Calculated properties

PBEsol+D3(BJ) gives ordered Mg$_{0.25}$Cd$_{0.25}$Zn$_{0.25}$Hg$_{0.25}$S [No. 25] an average volume per atom of 22 Å3/atom.
DFT-r2SCAN gives NbAs$_{2}$ [No. 12] (biaxially strained by -1% in the (100) plane) an average volume per atom of 18 Å3/atom. Measurements on unstrained NbAs2 (C2/m) find a volume of 18.01 Å³/atom (295 K, diffraction).
DFT-r2SCAN gives Zn$_{4}$RuMn [No. 71] (remark: not the ground state) an average volume per atom of 14 Å3/atom.
PBEsol+D3(BJ) predicts that LiBiO2 [P21/m] has an average volume per atom of 14 Å3/atom. In experiments on LiBiO2 (Ibam), the volume is 14.51 Å³/atom (diffraction).